compound  symmetry  case  method  remark  atomic volume [Å³ per atom]  measured
NbWTi2O8  Immm  -  r2SCAN meta-GGA  -  11.0  -
Y2LuLaO6  P3m1  -  DFT (PBE)  -  14.2  -
CuPt-type GaInAs2  -  -  DFT (PBE)  -  27.0  -
TiHfSr2O6  Pmm2  -  DFT (PBE)  -  13.4  -
SC16 GaAs  Pa-3  at p = 4 GPa  PET-OMat-S (machine-learned potential)  -  20.6  GaAs (F-43m) at ambient pressure: volume 22.59 Å³/atom (diffraction)
Nb5N6  P6_3/mcm  -  PET-OMAD-S (machine-learned potential)  -  10.9  volume 11.02 Å³/atom (diffraction)
Mg2AsCl  R3m  -  DFT-LDA  -  24.8  -
HgCdS2  P3m1  under uniaxial strain of -1% in the [0001] direction  DFT (PBE)  -  26.6  -
B2 ZnY  -  -  PET-OMAD-S (machine-learned potential)  -  21.8  volume 22.56 Å³/atom (diffraction)
Ge9Si  R3m  (10-10) biaxial strain, ε = +3%  DFT (PBE)  -  24.5  -
δ-HAlO2  Pmn2_1  -  r2SCAN meta-GGA  -  7.0  volume 7.05 Å³/atom (diffraction)
gamma-CuI  -  -  PBEsol+D3(BJ)  -  25.6  volume 27.74 Å³/atom (diffraction)
Hf2ScRbO6  Amm2  -  MACE-MPA-0+D3(BJ) (machine-learned potential)  -  14.0  -
B3 AlP  -  -  DFT (PBE)  -  20.8  -
Ta2NbPS10  Pmm2  at 1 GPa  DFT-LDA  doubtful: the cell's symmetry or starting geometry may have kept it from a lower structure  20.7  -
cinnabar HgTe  -  -  PBE+D3(BJ)  -  30.2  HgTe (F-43m): volume 34.01 Å³/atom (diffraction)